HSE gives the Co(Si) defect in X1-lutetium monosilicate (1 in every 4 substituted) (remark: doubtful) a calculated widest gap in the density of states around E_F of 2.531 eV. As measured, undoped Lu2SiO5 (C2/c) has an optical gap of 6.6 eV (8 K).